Calculated properties

1. Cu8Pt(BC4N4)7(CN)4 (space group P-42m): r2SCAN meta-GGA formation enthalpy 0.2 eV atom⁻¹
2. barium ruthenium oxide BaRu₃O₁₂ (space group R3c, No. 161): r2SCAN meta-GGA crystal density 2.96 g/cm3, energy relative to the most stable decomposition products 123 meV atom⁻¹, energy of cohesion 4.49 eV atom⁻¹, N(EF) 0.75 per eV per atom
3. Mg₂InSbN₄ (space group Pmn2₁, No. 31), H interstitial defect (Hᵢ): r2SCAN meta-GGA V(host + one H atom) − V(host) 12.3 Å³, H-induced change in net cell magnetic moment (one atom added) 0.00 μB
4. LaNiIn₄ intermetallic (space group Cmcm, No. 63): r2SCAN meta-GGA atomic volume 23 Å³/atom [measured: volume = 22.78 Å³/atom (diffraction)]
5. Hf2ZrN4 (space group Pnma): the study of doping limits (r2SCAN, against HSE06's band edges) p-type Fermi-level pinning energy above the valence-band maximum 0.50 eV, n-type doping limit (E_CBM − EF) -1.13 eV
6. lithium copper tin oxide LiCuSnO₄ (space group C2/m, No. 12): r2SCAN meta-GGA formation enthalpy -1.5 eV atom⁻¹
7. RbNiAsO₄ (space group R3̄, No. 148): HSE06 hybrid DFT formation enthalpy -1.6 eV atom⁻¹
8. SrMg8Cd7O16 (space group P-1): r2SCANh atomic volume 11 Å³/atom